Ge$_{4}$Ni$_{3}$Zn$_{2}$ (P$\bar{3}$m1), (01$\bar{1}$1) face, no spin / r2SCAN / work function: 4.67 eV
Y4Hf5N10 (R-3m), (0001) surface / PBEsol / work function: 4.64 eV
antiperovskite InLa$_{3}$O (Pm$\bar{3}$m), (110) face / r2SCAN / work function: 2.70 eV
Ac$_{3}$AgS$_{2}$ (Cmcm), (111) face / r2SCAN+rVV10 / work function: 2.44 eV
Ga$_{2}$Li$_{2}$Ni$_{2}$Si (R$\bar{3}$m), (0001) face, no spin / PBEsol / work function: 2.70 eV
Ga$_{2}$MnNi$_{12}$Sb (I4/mmm), (111) face / r2SCAN / work function: 4.70 eV
OTi$_{3}$ (Pmma), (301) face / r2SCAN / work function: 4.28 eV
CaGeNi (P2$_{1}$/c), (100) face, no spin / r2SCAN / work function: 2.83 eV
Ge$_{5}$La$_{2}$Ru$_{3}$ (Ibam), (101) face / r2SCAN / work function: 3.88 eV
HfNi (Pmma), (001) face, no spin / r2SCAN / work function: 3.94 eV
PdTa$_{7}$Te (P4/nmm), (001) face / rev-vdW-DF2 / work function: 4.34 eV
Re$_{4}$Ta$_{3}$Ti (R$\bar{3}$m), (11$\bar{2}$0) face / r2SCAN / work function: 4.77 eV
Al$_{24}$Pt$_{9}$Y$_{4}$ (Amm2), (010) face / r2SCAN / work function: 4.28 eV
Rb$_{2}$S$_{9}$Sc$_{6}$ (P$\bar{3}$1m), (0001) face / r2SCAN / work function: 2.23 eV
Al$_{3}$CuY$_{2}$ (P6$_{3}$/mmc), (11$\bar{2}$2) face / r2SCAN / work function: 3.51 eV
CaLuSi$_{2}$ (P2$_{1}$/m), (001) face / r2SCAN / work function: 2.92 eV
IrYZn (Pnma), (102) face / r2SCAN / work function: 3.53 eV
Ba$_{3}$Bi$_{7}$Pt$_{2}$ (P2/m), (11$\bar{3}$) face / r2SCAN+rVV10 / work function: 3.54 eV
MoNaO$_{3}$ (Cmcm), (131) face / r2SCAN / work function: 3.35 eV
Ca$_{2}$O$_{7}$Ti$_{4}$ (I4/mmm), (100) face / r2SCAN / work function: 2.43 eV
Fe$_{3}$Sc$_{2}$Si$_{5}$ (P4/mnc), (101) face / r2SCAN / work function: 4.03 eV
kagome iron monostannide, (20$\bar{2}$1) face / r2SCAN / work function: 4.24 eV; vs expt.: FeSn (hexagonal kagome (alternating Fe3Sn and Sn2 layers), P6/mmm): work function = 4.1 eV (film, (0001) face, secondary electron cut-off photoemission)
HfZr2Ni2 (C2/m), (10-1) surface, no spin / r2SCAN / work function: 3.26 eV
Ir$_{3}$NiSi$_{2}$ (P$\bar{4}$m2), (210) face, no spin / r2SCAN / work function: 5.04 eV
N$_{2}$TiV (R$\bar{3}$m), (10$\bar{1}$4) face / PBEsol / work function: 3.38 eV
D0a MoNi$_{3}$, (100) face, no spin / r2SCAN / work function: 5.07 eV
Ga$_{2}$GePt$_{3}$Si$_{3}$ (Pmmn), (031) face / r2SCAN / work function: 4.78 eV
CsSc$_{3}$Te$_{4}$ (R$\bar{3}$m), (10$\bar{1}$4) face / r2SCAN / work function: 3.09 eV
Ag$_{6}$Pd$_{12}$Tl (R$\bar{3}$), (32$\bar{5}$1) face / r2SCAN / work function: 4.88 eV
Re$_{4}$Ta$_{2}$TiW$_{3}$ (R$\bar{3}$m), (11$\bar{2}$0) face / r2SCAN / work function: 4.80 eV
Ni$_{2}$Si$_{2}$Th (I4/mmm), (112) face, no spin / r2SCAN / work function: 4.06 eV
BiTh (P4/nmm), (001) face / optB86b-vdW / work function: 4.02 eV